First-principles data

Q: What does PBEsol+SOC give for intermetallic Co₂NiAl₂ (R3m, No. 160)?
A: The calculated band gap is 0.00 eV.

Q: What does MACE-MPA-0 (machine-learned potential) give for YScO2H2 (P-4m2)?
A: The enthalpy of formation is -2.37 eV/atom.

Task: estimate the DFT (PBEsol) result for Zn5STe4 (Imm2) (remark: doubtful).
Answer: mean clamped-ion dielectric constant 8.671 and mean long-wavelength refractive index 2.945

Q: What does PBEsol+DMFT give for ZrTi₂PdO (zirconium titanium palladium oxide) (I4/mcm, No. 140)?
A: The highest long-lived on-site d-electron moment in the paramagnetic (PM) phase is 0.281 μ_B, the highest instantaneous on-site magnetic moment of the d electrons is 1.631 μ_B and the quasiparticle mass enhancement is 1.263.

Task: estimate the SevenNet-0+D3(BJ) (machine-learned potential) result for CsRbAuSb (P21/m) (remark: doubtful: it relaxed to a cell whose proportions differ from the given one's by over 8%).
Answer: incompressibility 17 GPa

Q: What does HISS+SOC give for TiPS (Immm)?
A: The calculated band gap is 0.00 eV.

Q: What does PET-MAD-S 1.6 (machine-learned potential) give for Ti3TaZn2 (P-3m1)?
A: The incompressibility is 118 GPa.

Q: What does DFT (r2SCAN) give for anatase TiO₂ ((100) in-plane biaxial strain of -1%) (remark: without LO-TO splitting)?
A: The highest optical phonon frequency at Γ is 661 cm^-1.
When unstrained TiO2 (anatase, I41/amd) is measured, the highest zone-centre phonon is 639 cm⁻¹ (powder, Raman).

Q: What does revTPSS give for Re₃S₅Te (Cm, No. 8)?
A: The average DOS within approximately ±0.4 eV of the Fermi level is 0.493 states/eV per atom.

Q: What does SOGGA11-X give for MoSnS₄ (molybdenum tin sulfide) (I4̄, No. 82) (using the HfSnS₄ cell parameters) (remark: doubtful)?
A: The calculated lowest direct band-gap energy E_dir is 1.208 eV.

Q: What does r2SCAN+rVV10 give for PtGe2 (Pnnm)?
A: The enthalpy of formation is -0.33 eV/atom.

Q: What does DFT (PBEsol) give for Na2GaAlO4 (I-4)?
A: The GH is 34.77 GPa, the isotropic Young's modulus in the Voigt–Reuss–Hill (VRH) scheme is 90.49 GPa, the C11 is 155.3 GPa, the C12 is 46.31 GPa and the C13 is 67.03 GPa.